First-principles data

Cd2BiSbO6 in R-3 | DFT-r2SCAN | onset of strong absorption (10 per μm) 3.101 eV | reflectance at 589 nm 16.84 % | refractive index at 589 nm 2.392 | extinction coefficient at 589 nm 0.000 | refractive index at 193 nm 2.052 | extinction coefficient at 193 nm 1.118
Ba2Ca2Cu4BiSb3 in Cm | PET-MAD-S 1.6 (machine-learned potential) (remark: without LO-TO splitting) | highest zone-center phonon 186 cm⁻¹
Sc3TeS2 in P-3m1, -2.25% biaxial strain parallel to (0001) | TM | density of states within about 0.4 eV of the Fermi level 0.551 states/eV per atom
chalcopyrite CuAlSe2 in I-42d, +1.5% biaxial strain in the (100) plane | GLLB-SC | computed band gap 2.51 eV; vs observed: unstrained CuAlSe2 (I-42d): band gap = 2.6 eV
Ag3HfRh8 in P3m1 | BEEF-vdW | formation energy -0.04 eV per atom
InGeP in P63mc, -3% biaxial strain parallel to (11-20) | DFT-PBEsol | density of states within about 0.2 eV of the Fermi level 0.371 states/eV per atom | mean in-plane stress, positive in tension -1.435 GPa
SnAsSe in Pnna | rev-vdW-DF2 | hole mass (harmonic mean over directions) 0.516 m_e
Sc2MnPt9 in I4/mmm | DFT-r2SCAN (remark: not the ground state) | density of states within about 0.4 eV of the Fermi level 0.710 states/eV per atom | spin polarisation near the Fermi level 11.57 % | largest spin moment on one atom 4.241 μB
dimagnesium carbide in Fm-3m, under uniaxial strain of -2% in the [111] direction | AM05 | computed smallest direct gap 1.510 eV
MnRhNiAl in Pmmm | PBEsol+SOC | magnetic moment 1.10 μB per atom
Mg3Sc2O6 in R3m, constrained to the Mg3Ga2O6 lattice | DFT-r2SCAN | hole mass (harmonic mean over directions) 1.347 m_e
θ-tantalum nitride, [1-100]–[11-20] shear strain: +6.75% | DFT-r2SCAN | density of states within about 0.2 eV of the Fermi level 0.023 states/eV per atom | energy relative to the unstrained cell 37.22 meV/atom | shear stress 16.68 GPa
Pb2CdSnTe4 in R3m, -0.5% uniaxial strain along [0001] | DFT-PBEsol | volume 31.1 Å³ per atom
Zn2Sn2AsP2Sb in P1 | PET-MAD-S 1.6 (machine-learned potential) | shear modulus (Hill average) 33.31 GPa | Young's modulus (Hill average) 84.03 GPa | Poisson's ratio (Hill average) 0.261 | longitudinal speed of sound in a polycrystal 4.475 km/s | transverse speed of sound in a polycrystal 2.543 km/s | elastic Debye temperature 286.9 K
V4Pd in Fmmm, pressure: 8 GPa | SevenNet-l3i5 (machine-learned potential) | volume 13.4 Å³ per atom
NaNCO in R3m | PET-OMat-S (machine-learned potential) | volume 14.8 Å³ per atom; vs observed: volume = 13.93 Å³/atom (diffraction)
CrV2WN4 in P-6m2, under uniaxial strain of +1.5% in the [0001] direction | DFT-r2SCAN | density of states within about 0.2 eV of the Fermi level 0.569 states/eV per atom | energy relative to the unstrained cell 4.756 meV/atom | uniaxial stress, positive in tension 11.63 GPa
Nb2Mo2CN2 in Imm2 | DFT-PBEsol | density of states within about 0.2 eV of the Fermi level 0.430 states/eV per atom
BeZn3Se2Te2 in Pmm2 | AM05 | electron effective mass 0.13 electron masses
Na2ZnSiSe4 in I-4, pressure: 2 GPa | rev-vdW-DF2+U | electron effective mass 0.21 electron masses
Ti2Mn2Co2AlGe in P-4m2, on the lattice of Ti2Mn2Ir2AlGe | DFT-PBEsol | magnetic moment 0.11 μB per atom
C20H18F2N2O4 in P-1 | HSE06+D3(BJ) | computed band gap 2.16 eV
CoNiAl2 in I4/mmm | PET-OMat-S (machine-learned potential) (remark: without LO-TO splitting) | highest zone-center phonon 361 cm⁻¹
BaPdO3 in P63/mmc | DFT-PBEsol | computed band gap 1.34 eV
strontium hafnium selenide in Amm2 | TASK | onset of strong absorption (10 per μm) 2.277 eV | reflectance at 589 nm 27.79 % | refractive index at 589 nm 3.213 | extinction coefficient at 589 nm 0.221 | refractive index at 193 nm 2.106 | extinction coefficient at 193 nm 1.033
MgCrSi4O10 in P4/ncc | TASK | largest spin moment on one atom 3.821 μB
Mo3NbCN3 in Amm2 | DFT-r2SCAN | density 8.701 g/cm³ | mean distance to the nearest neighbour 2.139 Å | lattice constant a 3.009 Å | lattice constant b 6.003 Å | lattice constant c 9.189 Å | mean distance from the Mo site to its 6 nearest neighbours 2.209 Å
beta-indium monoselenide, under uniaxial strain of -2% in the [0001] direction | r2SCAN+D3(BJ) | volume 29.3 Å³ per atom
Bi4GeSe3 in P2/c | SevenNet-0 (machine-learned potential) (remark: doubtful: it relaxed to a cell whose proportions differ from the given one's by over 8%) | volume 28.9 Å³ per atom
SnH3Br in Cmc21 | HSE06+D3 | electron effective mass 0.47 electron masses
KNaCdSnS4 in I-4 | DFT-HSE06 | formation energy -0.92 eV per atom
Ta3Zn in Pm-3n, on the lattice of Ta3Au | DFT-HSE06 (remark: doubtful) | density of states within about 0.2 eV of the Fermi level 0.826 states/eV per atom